- B2 cobalt aluminide [Pm-3m, cubic]: DFT-LDA volume per atom 11.0 Å³ per atom
- ScInN2 [P4/mmm], at 3 GPa: PET-OMat-S (machine-learned potential) volume per atom 12.1 Å³ per atom
- fcc gold: GGA-PBEsol (remark: doubtful) bulk modulus B 175 GPa; vs experimental value: bulk modulus 171 GPa
- NaCl-type lithium iodide: GGA-PBEsol G_Hill 15.06 GPa, Young's modulus (Voigt–Reuss–Hill average) 36.99 GPa, elastic stiffness coefficient c11 42.75 GPa, elastic stiffness coefficient c12 12.67 GPa, elastic stiffness coefficient c44 15.07 GPa, maximum zone-centre phonon frequency ω_max of the modelled cell 173.1 cm-1; vs experimental value: shear modulus 10.89 GPa (rock salt, single crystal, 295 K, Hill average of single-crystal constants, ultrasonic pulse), Young's modulus 27.45 GPa (NaCl structure, polycrystal, 298 K, Voigt-Reuss-Hill average of single-crystal constants, from single-crystal elastic constants), C11 29.07 GPa (NaCl type, single crystal, 295 K), C12 14 GPa (rock salt, single crystal), C44 13.5 GPa (single crystal, 298 K)
- trigonal intermetallic TiCuAl2 [P3m1, trigonal]: r²SCAN (remark: doubtful) mean Fermi speed 2.634 10⁵ m/s
- zinc-blende SiGe [F-43m], -1.6% biaxial strain in the (001) plane: PET-OMat-S (machine-learned potential) (remark: without LO-TO splitting) highest Γ-point phonon frequency 409 cm-1; vs experimental value: Si0.5Ge0.5 (diamond-type random alloy, Fd-3m): highest zone-centre phonon 490 cm⁻¹ (film, 300 K, Raman scattering)
- rutile germania, under biaxial strain of +4.5% in the (100) plane: optB86b-vdW calculated Eg 0.92 eV; vs experimental value: unstrained GeO2 (rutile, P42/mnm): band gap 4.68 eV (10 K, optical absorption)
- beta1-trinickel silicide, -2.4% strain along the [110] axis, no transverse cell relaxation: GGA-PBEsol (remark: doubtful) λep 0.101, conduction-electron mean free path at 300 K 10.69 nm
- AlSb [F-43m], +4.5% biaxial strain in the (001) plane: r²SCAN strain energy 30.05 meV/atom, average in-plane normal stress (+ tensile, − compressive) 3.455 GPa
- Cu2O [Pn-3m], at 10 GPa: GGA-PBEsol wavenumber of the lowest-lying optical phonon at the Brillouin zone centre (negative if imaginary) 53.52 cm-1, signed birefringence (nε − nω) 0.000
- zinc-blende ZnS [F-43m]: r²SCAN calculated direct band gap 2.788 eV; vs experimental value: band gap 3.6 eV (β, 0 K)
- ScAlN2 [R3m], on the lattice of GaAlN2: GGA-PBEsol (remark: doubtful) hole effective mass (harmonic mean over directions) 3.287 mₑ